demicheleite-(I) (BiSI) [Pnma] was studied in optB88-vdW, where its E_f equals -0.46 eV/atom. When it is measured, the formation enthalpy is -121.7 kJ/mol (powder, 298 K, EMF of concentration cells).

rutile SnO2 [P42/mnm] was studied in HSE06, where its a equals 4.752 Å and its c-axis lattice parameter equals 3.186 Å. Measurements on SnO2 (P42/mnm) find a = 4.737, c = 3.186 Å (rutile, 298 K).

V5Si3 [I4/mcm] was studied in r²SCAN+D3, where its a equals 9.298 Å and its c-axis lattice parameter equals 4.665 Å. Measurements on it find a = 9.41, c = 4.747 Å (W5Si3 type).

cubic calcium zirconium trioxide [Pm-3m] was studied in r²SCAN, where its E_f equals -3.40 eV/atom. In experiments on CaZrO3 (Pnma), the formation enthalpy is -3.682 eV/atom (powder, 298.15 K, hydrofluoric acid solution calorimetry).

monoclinic Eu1 Ge1 K1 S4 [P21] was studied in r²SCAN+rVV10, where its net magnetic moment μ equals 0.86 μB/atom.

Within r²SCAN-L, orthorhombic bismuth tetrathiophosphate [Ibca] is found to have an E_f of -0.37 eV/atom.

monoclinic tin hexaselenohypodiphosphate [P21/c] (lattice parameters and atomic positions from r2SCAN+rVV10) was studied in G₀W₀@r²SCAN, where its computed E_gap equals 1.99 eV. Experimentally, it has a band gap of 1.73 eV (single crystal).

cubic boron nitride [F-43m] was studied in B3LYP, where its polycrystalline shear modulus G equals 404 GPa, its polycrystalline Young's modulus E equals 898 GPa, its isotropic transverse contraction ratio equals 0.112, its C11 equals 826 GPa, its C12 equals 165 GPa and its C13 equals 165 GPa. In the lab, BN (F-43m) shows a shear modulus of 409 GPa (cubic), a Young's modulus of 909 GPa (single crystal), a Poisson's ratio of 0.12 (cubic, polycrystal, 298 K), a C11 of 820 GPa (cubic, 298 K) and a C12 of 190 GPa.

Within revTPSS, A15 trivanadium silicide [Pm-3n] is found to have a μ_spin(V) of 0.04 μB.

K2CuNbS4 [Fddd] was studied in revPBE+D3, where its a equals 5.510 Å, its lattice parameter b equals 12.766 Å and its c-axis lattice parameter equals 22.584 Å. Measurements on K2CuNbS4 (Fddd) find a = 5.585, b = 13.132, c = 23.126 Å (diffraction, on the paper's own axes).

orthorhombic barium dibromide was studied in revPBE, where its computed smallest valence-to-conduction band separation at the same k-point equals 4.61 eV.

tetragonal K3 Na1 Se8 Sn3 [P4/nbm] (lattice parameters and atomic positions from r2SCAN+rVV10) was studied in HISS, where its computed E_gap equals 2.77 eV. When K3 Na1 Se8 Sn3 (tetragonal) is measured, the band gap is 2.2 eV.